Simulation summary

At the WC level, C54 TiGe2 in Fddd (remark: doubtful: it includes the strain energy of another functional's geometry) shows a formation energy of -0.49 eV per atom.

According to revPBE, orthorhombic ordered Zr0.25Ti0.75O2 in Cmmm, orthorhombic (remark: doubtful: it includes the strain energy of another functional's geometry) has a formation energy of -2.88 eV per atom.

According to revTPSS, TaWTi6C8 in P2/m (remark: doubtful: it includes the strain energy of another functional's geometry) has a formation energy of -0.87 eV per atom.

At the DFT-r2SCAN level, monoclinic Ca2Ir2SO5 in Cm, monoclinic (remark: doubtful: it includes the strain energy of another functional's geometry) shows a formation energy of -1.66 eV per atom.

At the DFT-r2SCAN level, trigonal ordered Al0.75Ga0.25As0.5Sb0.5 in P3m1, trigonal shows a formation energy of -0.36 eV per atom.

According to PET-MAD-S 1.6 (machine-learned potential), Mg5Al3 in C2 has a formation energy of 0.03 eV per atom.

As measured, CaSi (Cmcm) has a formation enthalpy of -99.2 kJ/mol (give or take 0.023, at 298 K, from vapour pressures by Knudsen effusion). According to rVV10, CrB-type calcium monosilicide (remark: doubtful: it includes the strain energy of another functional's geometry) has a formation energy of -0.52 eV per atom.

At the DFT-PBEsol level, Nb3Ga2 in P4/mbm (remark: doubtful: it includes the strain energy of another functional's geometry) shows a formation energy of -0.41 eV per atom.